Computed values

## Cd<sub>5</sub>Se<sub>4</sub>Te [R3m, No. 160], +1% (11-20) biaxial strain
vdW-DF3-opt1 results
energy relative to the unstrained structure: 1.194 meV per atom
average in-plane normal stress (+ tensile, − compressive): 0.677 GPa

## TaNbC2 [P2/m], P4/mmm order
optB88-vdW results
remark: doubtful: it includes the strain energy of another functional's geometry
energy difference ΔE with respect to the P2/m ordered configuration: 5.337 meV per atom

## HgBr<sub>2</sub> [Cmc2<sub>1</sub>, No. 36], P = 4.5 GPa
r²SCAN+D3(BJ) results
cell parameter a: 3.924 angstrom
cell length c: 11.70 angstrom
volumetric mass density: 7.671 g cm⁻³
average nearest-neighbor distance: 2.777 angstrom
distance from bromine to the closest atom in its first coordination shell: 2.776 angstrom
maximum distance from Br to its first-shell neighbors: 2.779 angstrom
lab value: HgBr2 (Cmc21): a = 4.628, b = 6.802, c = 12.476 Å (on the paper's own axes); HgBr2 (Cmc21) at ambient pressure: density 6.05 g/cm³ (298 K)

## Zr<sub>3</sub>O [P6<sub>3</sub>22, No. 182], +1% (0001) biaxial strain
revTPSS results
DOS near E<sub>F</sub> (about ±0.2 eV): 0.702 states/eV per atom

## Fe3GaIn2 [P4/mmm]
DFT-HSE06 results
remark: doubtful: it includes the strain energy of another functional's geometry
formation energy: 0.27 eV atom⁻¹

## Cs<sub>2</sub>InF<sub>5</sub> [P4/mmm, No. 123]
SevenNet-0 (machine-learned potential) results
formation energy: -2.69 eV atom⁻¹

## TiSnS<sub>2</sub>Se<sub>2</sub> [Cm, No. 8], uniaxial strain ε = -0.8% along [010]
rev-vdW-DF2 results
DOS near E<sub>F</sub> (about ±0.2 eV): 0.220 states/eV per atom

## La<sub>2</sub>NiAlO<sub>6</sub> [R-3, No. 148], spins antiparallel between neighbouring (10-11) planes
DFT-PBEsol results
volume per atom: 11.0 A^3/atom

## La<sub>2</sub>Pd<sub>4</sub>Ga<sub>3</sub>Si [P-4m2, No. 115]
DFT-r2SCAN results
volume per atom: 19.3 A^3/atom

## C<sub>3</sub>H<sub>12</sub>AlN [R3m, No. 160]
v2-sregTM results
remark: doubtful
directional harmonic mean hole mass ⟨1/m<sub>h</sub>*⟩⁻¹: 3.585 m_0

## Rb2Ge2Se5 [P21/c]
r²SCAN+rVV10 results
CBM effective mass: 0.44 m_0

## Y<sub>2</sub>ScNi<sub>9</sub> [R-3m, No. 166]
PBEsol+DMFT results
highest long-lived on-site d-electron moment in the paramagnetic (PM) phase: 0.132 Bohr magnetons
largest equal-time local magnetic moment of any d shell: 1.017 Bohr magnetons
quasi-particle mass in units of the bare band mass: 1.539

## 211 MAX phase Ti<sub>2</sub>AlC, +1.5% (10-10) biaxial strain
DFT-r2SCAN results
volume per atom: 14.2 A^3/atom

## AgGa<sub>3</sub>AsPSe<sub>2</sub> [P2, No. 3], ordered Pmm2 structure
DFT-HSE06 results
calculated E<sub>gap</sub>: 1.23 eV

## C<sub>4</sub>H<sub>10</sub>Cl<sub>2</sub>N<sub>10</sub>Zn [C2/c, No. 15]
PET-MAD-S 1.6+D3(BJ) (machine-learned potential) results
volume per atom: 10.7 A^3/atom
lab value: volume 11.06 Å³/atom (120 K, diffraction)

## okayamalite (Ca<sub>2</sub>B<sub>2</sub>SiO<sub>7</sub>), uniaxial strain ε = -2% along [100]
DFT-r2SCAN results
energy relative to the unstrained structure: 3.664 meV per atom
uniaxial stress σ (positive in tension): -5.481 GPa

## GaAl<sub>4</sub>As<sub>4</sub>Sb [Imm2, No. 44], +0.75% (001) biaxial strain
DFT-PBEsol results
directional harmonic mean hole mass ⟨1/m<sub>h</sub>*⟩⁻¹: 0.203 m_0
energy relative to the unstrained structure: 0.811 meV per atom
average in-plane normal stress (+ tensile, − compressive): 0.743 GPa

## CrIr<sub>2</sub>Sn [Fm-3m, No. 225]
DFT-HSE06 results
remark: doubtful: it includes the strain energy of another functional's geometry
formation energy: -0.22 eV atom⁻¹

## Pb4N2BrI [R-3m]
r²SCAN-L results
DOS near E<sub>F</sub> (about ±0.2 eV): 0.109 states/eV per atom

## Mn<sub>3</sub>GeN<sub>2</sub> [P6<sub>3</sub>/mmc, No. 194]
DFT-PBEsol results
DOS near E<sub>F</sub> (about ±0.4 eV): 0.770 states/eV per atom
near-E<sub>F</sub> spin polarization: -12.87 %
maximum spin magnetic moment on a single atom: 2.474 Bohr magnetons

## BaLa<sub>2</sub>MgS<sub>5</sub> [I4/mcm, No. 140], +2% strain along [110], no Poisson relaxation
DFT-PBEsol results
CBM effective mass: 0.47 m_0

## Fe<sub>3</sub>CoPt<sub>2</sub>Ni<sub>2</sub> [Pmmm, No. 47], uniaxial strain ε = +1.5% along [100]
DFT-r2SCAN results
magnetic moment: 1.62 μ_B/atom

## Ru<sub>2</sub>RhNiAl<sub>4</sub> [P4mm, No. 99]
DFT-r2SCAN results
volume per atom: 12.9 A^3/atom

## LaNa<sub>3</sub>Te<sub>3</sub> [R-3, No. 148]
DFT-r2SCAN results
absorption edge at α = 10 μm⁻¹: 2.969 eV
power reflection coefficient at 589 nm: 19.85 %
n at 589 nm: 2.607
extinction coefficient at 589 nm: 0.000
n at 193 nm: 1.318
extinction coefficient at 193 nm: 1.602

## CuZrF<sub>6</sub> [I4/m, No. 87]
DFT-PBEsol results
formation energy: -2.85 eV atom⁻¹

## Pb<sub>2</sub>SiC [R3m, No. 160]
AM05 results
DOS near E<sub>F</sub> (about ±0.2 eV): 0.312 states/eV per atom

## Zr<sub>4</sub>CdC<sub>3</sub> [P6<sub>3</sub>/mmc, No. 194]
DFT-r2SCAN results
formation energy: -0.89 eV atom⁻¹

## Al<sub>4</sub>N<sub>2</sub>PAs [R3m, No. 160], +3.6% (11-20) biaxial strain, out-of-plane dimension fixed
DFT-r2SCAN results
DOS near E<sub>F</sub> (about ±0.2 eV): 0.066 states/eV per atom
energy relative to the unstrained structure: 33.18 meV per atom
average in-plane normal stress (+ tensile, − compressive): 8.759 GPa

## Nb5Ag3 [C2/m]
WC results
formation energy: 0.30 eV atom⁻¹

## Fe<sub>3</sub>Pt<sub>2</sub>Ni<sub>5</sub> [P4/mmm, No. 123]
DFT-r2SCAN results
remark: doubtful: it includes the strain energy of another functional's geometry
formation energy: -0.08 eV atom⁻¹

## AlSBr [R3m, No. 160]
r²SCAN0 results
calculated lowest direct band-gap energy E<sub>dir</sub>: 4.829 eV

## SiBiSe<sub>3</sub> [R-3, No. 148]
HSE06+D3 results
volume per atom: 27.9 A^3/atom